Calculated properties

## monoclinic GeSiO4 (No. 4)
DFT-r2SCAN results
lowest zone-center optical phonon frequency (negative if imaginary): 68.98 1/cm

## rhombohedral Cs4ZrSnI12 (No. 166)
rev-vdW-DF2 results
theoretical lowest direct band-gap energy E_dir: 0.572 eV

## zinc-blende SnC (F-43m)
PBE+rVV10L results
theoretical band gap: 0.6 eV

## monoclinic Fe3Ni3C2 (No. 5), -4.5% uniaxial deformation along [001]
DFT-r2SCAN results
magnetization M: 1.0 μ_B/atom

## trigonal Al3PAsSb (No. 156)
DFT-PBEsol results
volumetric mass density: 3.551 g cm⁻³
mean distance to the closest neighbouring atom: 2.454 Å
a-axis lattice constant: 4.076 Å
lattice parameter c: 10.03 Å
mean Al-site bond distance (CN = 4): 2.503 Å

## SnGeO2 (P4/nmm), +4.5% biaxial strain in the (001) plane, other dimensions held
rev-vdW-DF2 results
remark: without LO-TO splitting
highest phonon wavenumber at q = 0 (without LO–TO splitting): 478 1/cm

## trigonal Zn4S3Te (No. 156)
MACE-MPA-0 (machine-learned potential) results
remark: without LO-TO splitting
highest phonon wavenumber at q = 0 (without LO–TO splitting): 303 1/cm

## hcp Co (No. 194)
DFT-PBEsol results
magnetization M: 1.6 μ_B/atom
experiment: saturation moment per atom 1.72 μB (single crystal, Magnetization curves down to 2.4 K)

## cubic Co3Au (No. 221)
DFT-r2SCAN results
magnetization M: 1.4 μ_B/atom

## trigonal La2YLuO6 (No. 156), -3% biaxial strain parallel to (0001)
DFT-PBEsol results
a-axis lattice constant: 3.648 Å
lattice parameter c: 12.13 Å
volumetric mass density: 7.574 g cm⁻³
mean distance to the closest neighbouring atom: 2.284 Å
min. Lu–1NN distance: 2.169 Å
longest center-to-vertex distance in the Lu coordination polyhedron: 2.208 Å

## monoclinic Sn3Ge2SiN8 (No. 12), under uniaxial strain of +2% in the [001] direction, other dimensions fixed
DFT-PBEsol results
conduction-band effective mass: 0.14 m₀

## wurtzite SiGe (No. 186)
GW (G₀W₀@PBE) results
theoretical band gap: 0.8 eV
experiment: Si0.5Ge0.5 (alloy, amorphous): optical gap 1.45 eV (film, hydrogenated a-Si,Ge:H, about 50 at.% Ge, glow discharge, Tauc plot)

## alpha-SnO, relaxed from Cmce
MACE-MPA-0 (machine-learned potential) results
remark: doubtful: it includes the strain energy of another functional's geometry
formation energy from the elements: -1.4 eV per atom
experiment: formation enthalpy -280.7 kJ/mol (298 K)

## tetragonal Cs3ZnBr5 (No. 140), -4.5% biaxial strain parallel to (001)
DFT-PBEsol results
remark: doubtful
directional harmonic mean hole mass ⟨1/m_h*⟩⁻¹: 1.495 m₀

## NiAs-type AlAs (No. 194)
DFT-PBEsol results
atomic volume: 18 Å³/atom
experiment: AlAs (F-43m): volume 22.67 Å³/atom (diffraction)

## tetragonal NaCuSe (No. 129), +2.4% uniaxial deformation along [110]
DFT-PBEsol results
remark: doubtful
tension-positive uniaxial stress: 0.827 GPa

## monoclinic Nb8CN7 (No. 12)
PET-OMAD-S (machine-learned potential) results
formation energy from the elements: -1.3 eV per atom

## orthorhombic PtNiGeSi (No. 31), +2% uniaxial deformation along [010]
DFT-PBE results
longest center-to-vertex distance in the Ni coordination polyhedron: 3.140 Å
average lateral strain: -0.791 %

## orthorhombic TaAl (No. 65)
DFT-r2SCAN results
isotropic aggregate V_S: 2.598 km/s
Debye temperature derived from elastic moduli: 339.6 K

## orthorhombic NiGe, -2% biaxial strain parallel to (010)
WC results
density of states N(E) averaged over approximately E_F ± 0.2 eV: 0.306 states/eV per atom

## InGaAlSb3 (Imm2), +0.5% uniaxial strain along [001]
HSE06@PBE results
theoretical lowest direct band-gap energy E_dir: 0.879 eV

## CrAlBr6, two-dimensional structure
DFT-PBEsol results
magnetization M: 0.4 μ_B/atom

## trigonal InGaPSb (No. 156)
DFT-PBE results
atomic volume: 28 Å³/atom

## K2Co2B2O7 (P-31c)
DFT-r2SCAN results
largest single-site spin moment (m_max): 2.990 Bohr magnetons

## C3Si2 (R3m), +1.5% biaxial strain in the (0001) plane, other dimensions held
PET-OMAD-S (machine-learned potential) results
strain energy: 7.619 meV per atom
average in-plane stress (σ_xx + σ_yy)/2 (tensile > 0): 8.085 GPa

## Ba3SnTa2O9 (P-3m1)
DFT (LDA) results
atomic volume: 15 Å³/atom

## HfGeSi2O8 (I-4m2), -2% biaxial strain in the (001) plane
DFT-PBEsol results
conduction-band effective mass: 0.37 m₀

## tetragonal BAlN2 (No. 115)
DFT-r2SCAN results
theoretical band gap: 3.6 eV

## cubic Li3SrAlTe4 (No. 215), +1% biaxial strain parallel to (001)
DFT-PBE results
atomic volume: 32 Å³/atom

## V3PdCu3Mg (P4mm), on the lattice of V3PdCu3Zn
DFT-PBEsol results
mean distance to the closest neighbouring atom: 2.541 Å
mean Mg-site bond distance (CN = 12): 2.636 Å

## rhombohedral SnSi4C5 (No. 160)
DFT-PBEsol results
theoretical lowest direct band-gap energy E_dir: 2.373 eV

## CuGaO2 (P3m1), at 4 GPa
RPBE+D3 results
remark: doubtful: the run may have ended in a false, metastable or unconverged electronic or spin state
largest single-site spin moment (m_max): 0.002 Bohr magnetons